First-principles data

DFT-PBE predicts that a neutral Ta vacancy defect (3-fold site) in ordered Ta₀.₅Nb₀.₅N (Cm, No. 8) (pure-element reservoirs, 24-atom supercell) has an E_form of 4.3 eV. optB88-vdW gives the (11-20) surface plane of In₂Al₅ (R-3m, No. 166) (thickness t = 4.6 Å) (remark: doubtful) a mean density of states in a window of roughly ±0.2 eV centred on E_F of 0.477 states/eV per atom. SevenNet-0 (machine-learned potential) gives neutral antisite Nb on the Pt sublattice in A15 Nb₃Pt (Nb-rich case, periodic cell with 32 atoms) an E_form of -0.4 eV. SevenNet-0 (machine-learned potential) predicts that cubic palladium disulfide has an average volume per atom of 17 A^3/atom. When PdS2 (Pbca) is measured, the volume is 18.99 Å³/atom (diffraction). DFT-PBEsol predicts that the (0001) surface plane of gallium (R-3m, No. 166) (thickness t = 18.4 Å) has a work function Φ of 4.5 eV. As measured, Ga (phase not stated) has a work function of 4.2 eV (polycrystal or average over low-index faces). DFT-PBE gives the (11-20) surface plane of ordered Sc₀.₇₅Al₀.₂₅N (R-3m, No. 166) (thickness t = 7.8 Å) (remark: doubtful: it includes the strain energy of another functional's geometry) a surface formation energy of 2.7 J/m2. r2SCAN+D3(BJ) gives the (10-10) surface of Zn3Si2GeN6 (P31m) (4.7 Å film) an electron affinity χ of 4.5 eV. DFT-PBE predicts that BaSrHfTiO6 (Pmmm) has a Γ-point frequency of the computational cell's topmost phonon branch of 761.3 cm⁻¹ and a hole eff. mass (directional harmonic avg.) of 1.268 m_e. DFT-HSE06 gives the (111) surface plane of silicon-I (18.9 Å thick hydrogen-passivated film) a valence band maximum below the vacuum level of 5.1 eV. DFT-PBEsol gives CuPt-ordered Ga₀.₅Al₀.₅As (remark: doubtful: it includes the strain energy of another functional's geometry) a formation enthalpy of -0.4 eV atom⁻¹. MACE-MPA-0 (machine-learned potential) predicts that Hf₂WTiC₄ (C2/m, No. 12) (remark: without LO-TO splitting) has a maximum zone-center phonon frequency (no LO-TO splitting) of 703 cm⁻¹. HSE06@PBE predicts that the (11-20) surface plane of Cs₂HF (R-3m, No. 166) (thickness t = 6.6 Å) has a calculated band gap of 3.1 eV. DFT-PBE predicts that Ir₃TeSe₅ (Cm, No. 8) has a calculated band gap of 0.0 eV. DFT-PBEsol predicts that the (010) surface plane of SnSi₃CGe₃ (Cm, No. 8) (thickness t = 3.8 Å) has a calculated band gap of 0.7 eV. optB86b-vdW predicts that an atomically thin sheet of indium monosulfide has a calculated band gap of 1.7 eV. DFT-PBE gives the (11-20) surface plane of CaAl₂PbSi (P3m1, No. 156) (thickness t = 6.5 Å) a surface formation energy of 0.6 J/m2.